Simulation summary

| Crystal | Space group | Case | lab value | Theory | Remark | Result |
|---|---|---|---|---|---|---|
| V$_2$PtNiSi$_2$ | R3m, #160 | - | - | LDA | - | net magnetic moment 0.31 μB/atom |
| WC-type molybdenum mononitride | - | - | - | PET-OMAD-S (machine-learned potential) | doubtful: it includes the strain energy of another functional's geometry | energy relative to the P63mc structure 96.63 meV/atom |
| SrScCuS$_3$ | Cmcm, #63 | - | a = 3.832, b = 12.85, c = 9.715 Å (KZrCuS3 type, orthorhombic, single crystal, Cmcm setting, single-crystal XRD, on the paper's own axes) | PBEsol | - | density 4.177 g/cm³; mean distance to the nearest neighbour 2.443 Å; lattice constant a 3.787 Å; lattice constant b 12.76 Å; lattice constant c 9.622 Å; mean distance from the Sc site to its 6 nearest neighbours 2.598 Å |
| K2NiF4-type dicalcium germanate | I4/mmm, #139 | - | - | PBEsol | - | theoretical smallest direct gap 3.776 eV |
| osbornite (titanium(III) nitride) | - | -1.2% uniaxial strain along [111] | - | PBE | without LO-TO splitting | highest zone-center phonon frequency 516 cm-1 |
| Zr$_3$TiSe$_8$ | Pmm2, #25 | - | - | LDA | doubtful: the gap is so narrow that the bands may be inverted | hole mass (harmonic mean over directions) 0.237 m_e |
| SiPdGe | P4/nmm | - | - | PBEsol | - | volume 16.1 Å³/atom |
| Sn$_3$Si$_3$C$_4$Ge$_2$ | P3m1, #156 | - | - | LDA | - | density of states within about 0.4 eV of the Fermi level 0.142 states/eV per atom |
| AuCuBr$_2$ | P3m1, #156 | - | - | WC | - | formation energy -0.04 eV/atom |
| AuAlGe$_2$O$_6$ | Pmm2, #25 | at 5 GPa | - | PBEsol | - | density of states within about 0.2 eV of the Fermi level 0.128 states/eV per atom |
| silicon(IV) oxide | C2, #5 | +2% biaxial strain in the (001) plane, other dimensions held | - | PBE | doubtful | energy relative to the unstrained cell 5.550 meV/atom |
| HgZnSe2 | P3m1 | - | - | Stillinger-Weber (force field) | without LO-TO splitting | highest zone-center phonon frequency 317 cm-1 |